Calculated properties

Within SCAN+rVV10, the (100) surface of SrPtAl2Si (space group I4mm) (12.6 Å film) (remark: doubtful: it includes the strain energy of another functional's geometry) is found to have a surface formation energy of 1.38 J/m². UCu5 (space group F-43m) was studied in hybrid DFT (HSE06), where its density of states within about 0.4 eV of the Fermi energy equals 0.741 states/eV per atom. A neutral Rh interstitial in half-Heusler HfRhAs (space group F-43m) (24-atom cell, from the pure elements) was studied in hybrid DFT (HSE06) (remark: doubtful: it includes the strain energy of another functional's geometry), where its energy of formation equals 1.69 eV. BaSrSe2O8 (space group R-3) was studied in DFT (PBEsol), where its C13 equals 33.40 GPa, its C33 equals 49.78 GPa, its C44 equals 30.73 GPa and its ν_VRH equals 0.315. Neutral Nb on the K site (site 2 of 2) in K3TiNb2O9 (space group P-3m1) (supercell size: 30 atoms) was studied in DFT (r2SCAN), where its density of states within about 0.4 eV of the Fermi energy equals 0.072 states/eV per atom. Within SG4, Sc5RuAu4 (space group P4/mmm) (remark: doubtful: it includes the strain energy of another functional's geometry) is found to have a formation enthalpy of -0.75 eV atom⁻¹. Within DFT (LDA), a (100)-oriented ordered Zr0.5Ti0.5O2 surface (space group P-42_1m) (4.7 Å thick) is found to have a calculated minimum direct energy gap of 3.625 eV. Experimentally, bulk Zr0.5Ti0.5O2 (alloy, Pbcn) has a band gap of 3.65 eV (diffuse reflectance at room temperature). NaAlI4 (sodium aluminum iodide) (space group I-4) was studied in HISS+SOC, where its calculated E_gap equals 5.07 eV. Within hybrid DFT (HSE06), a neutral vacant N site (site 4 of 7) in In2Ga6N7As (space group P3m1) (supercell size: 48 atoms) is found to have a calculated electronic gap between occupied and empty levels of 0.000 eV. Within hybrid DFT (HSE06), As replacing S in CuBSSe (space group Cc) (on 1 of 10 sublattice sites) is found to have a calculated widest gap in the density of states around EF of 1.959 eV and a calculated electronic gap between occupied and empty levels of 0.000 eV. Within DFT (r2SCAN), a (10-11)-oriented surface of Hf2S (dihafnium sulfide) (space group P6_3/mmc) (5.6 Å thick) is found to have a mean nearest-neighbour distance of 2.553 Å, a separation of the film's two opposite outermost atomic planes of 4.583 Å and a closest atom–atom distance of 2.504 Å. Within DFT (PBEsol), Ca replacing Np in NpSn3 (space group P4/mmm) (on 1 of 8 sublattice sites) is found to have a substitution energy of -1.14 eV. Within HSE12+SOC, a (110)-oriented Hf2Zn2Ga surface (space group Cmmm) (4.0 Å thick) is found to have a density of states within about 0.2 eV of the Fermi energy of 0.256 states/eV per atom. Cr replacing Si in thortveitite (scandium pyrosilicate) (space group C2/m) (on 1 of 8 sublattice sites) was studied in DFT (PBEsol) (remark: doubtful: two programs disagree under PBEsol), where its largest single-site spin moment (m_max) equals 1.537 Bohr magnetons. Within DFT (r2SCAN), Fe2Ga8AlIn (space group I4/m) is found to have a formation enthalpy of 0.01 eV atom⁻¹. Neutral Mn on the As site (site 2 of 2) in MnHfAs2O8 (space group I-4m2) (supercell size: 36 atoms) was studied in M05-2X (remark: not the ground state; doubtful), where its calculated widest gap in the density of states around EF equals 5.009 eV. The (010) surface of Mg8Au3Bi2 (space group Cmmm) (21.9 Å film) was studied in HSE12s, where its workfunction equals 4.47 eV. Within DFT (r2SCAN), Cu4ScInAl2S4Se4 (space group C2) is found to have a volume per atom of 21.2 Å3/atom. Within DFT (r2SCAN), YCo2Si2 (space group I4/mmm) is found to have a density of states within about 0.2 eV of the Fermi energy of 0.456 states/eV per atom. a (100)-oriented Pt8Ni surface (space group I4/mmm) (8.2 Å thick) was studied in DFT (PBEsol), where its workfunction equals 5.40 eV. Within DFT (r2SCAN), the (100) surface of Ti5Te (space group Cmmm) (4.0 Å film) is found to have a mean nearest-neighbour distance of 2.718 Å, a separation of the film's two opposite outermost atomic planes of 2.934 Å and a closest atom–atom distance of 2.667 Å. Within HSE12s, a (010)-oriented surface of SrSiO3 (strontium metasilicate) (space group Pna2_1) (22.5 Å thick) is found to have an IP of 6.78 eV. Within hybrid DFT (HSE06), a (100)-oriented ordered GaP0.75Sb0.25 surface (space group I-42m) (11.2 Å thick) is found to have a calculated minimum direct energy gap of 0.669 eV. Within hybrid DFT (HSE06), neutral interstitial Sb in ordered In0.75Ga0.25Sb (space group C2) (supercell size: 24 atoms) (remark: doubtful: a label or description may not fit the structure that was computed) is found to have a density of states within about 0.4 eV of the Fermi energy of 0.367 states/eV per atom.